Simulation summary

| crystal | symmetry | system | method | calculated minimum direct band gap [eV] | lab value |
|---|---|---|---|---|---|
| trigonal CaZn$_2$As$_2$ | P$\bar{3}$m1 | - | revPBE | 0.576 | - |
| berndtite (tin disulfide) | P$\bar{3}$m1 | - | r²SCAN+D3(BJ) | 2.260 | smallest direct gap = 2.88 eV (CdI2 type, single crystal, forbidden direct transitions, optical absorption) |
| ZB indium phosphide | - | -1% biaxial strain in the (001) plane | GLLB-SC | 1.471 | unstrained InP (cubic (-43m), F-43m): band gap = 1.35 eV |
| tetragonal ordered AlP$_{0.5}$As$_{0.5}$ | P$\bar{4}$m2 | +1.5% biaxial strain in the (001) plane | HSEsol | 1.920 | - |
| rock-salt lead telluride | Fm$\bar{3}$m | - | HSE06@PBE | 0.995 | smallest direct gap = 0.32 eV (rocksalt, 300 K) |
| trigonal ZrSiC$_2$ | P3m1 | - | WC | 0.845 | - |
| half-Heusler YNiSb | - | - | PBEsol | 1.266 | - |
| Sc2InGaN4 | Cmmm | - | HSE06 | 1.700 | - |
| wurtzite gallium nitride | - | at 4 GPa | PBE0@PBE | 4.031 | GaN (hexagonal, P63mc) at ambient pressure: band gap = 3.4 eV |
| tetragonal ordered Sc$_{0.5}$Al$_{0.5}$N | P4/mmm | +3.6% uniaxial strain along [110] | PBE | 0.725 | - |
| zinc-blende aluminum arsenide | F$\bar{4}$3m | at 2 GPa | HSE06@PBE | 3.004 | AlAs (F-43m) at ambient pressure: smallest direct gap = 3.1 eV |
| trigonal TaInN$_2$ | P3m1 | - | r²SCAN+D3(BJ)-ATM | 0.388 | - |
| zinc-blende gallium arsenide | F$\bar{4}$3m | - | GW (G₀W₀@PBEsol) | 1.282 | band gap = 1.42 eV (sphalerite, 298 K) |
| wurtzite aluminum nitride | P6$_3$mc | - | HSE06 | 5.486 | band gap = 6.0 eV (direct) |
| CuAu-ordered In$_{0.5}$Ga$_{0.5}$P | P$\bar{4}$m2 | - | GW (G₀W₀@PBE) | 1.622 | In0.5Ga0.5P (alloy, F-43m): band gap = 1.9 eV (295 K) |
| w-boron nitride | P6$_3$mc | at 3 GPa | GW (G₀W₀@PBE) | 10.29 | BN (hexagonal layered, P63/mmc): smallest direct gap = 6.36 eV (film, 300 K, photocurrent excitation spectroscopy) |
| WCdBa2O6 | Fm-3m | on the lattice of Ba2MgWO6 | LDA | 3.103 | - |
| trigonal AlBNP | P3m1 | +1.6% biaxial strain in the (0001) plane | PW91 | 1.280 | - |
| ceria (CeO$_2$) | - | at 2 GPa | rev-vdW-DF2 | 2.046 | CeO2 (cubic fluorite, Fm-3m) at ambient pressure: smallest direct gap = 3.27 eV (powder, UV-vis absorption) |
| rhombohedral RbYS$_2$ | R$\bar{3}$m | +0.8% biaxial strain in the (0001) plane | HSE06@PBE | 4.053 | - |
| B3 aluminum phosphide | - | - | HSE06@PBE | 4.158 | smallest direct gap = 3.62 eV |
| CuAu-ordered Ga2PAs | P-4m2 | -3% biaxial strain in the (001) plane, other dimensions held | LDA | 1.238 | GaP0.5As0.5 (alloy, F-43m): smallest direct gap = 2.04 eV (polycrystal, 1e+17 carriers per cm³, 300 K, electroreflectance) |
| tetragonal Na$_2$HgO$_2$ | I4/mmm | at 7.5 GPa | HSE06@PBE | 2.903 | - |
| γ-CuBr | F-43m | - | GFN1-xTB (tight binding) | 2.183 | band gap = 2.94 eV (cubic, 300 K, direct) |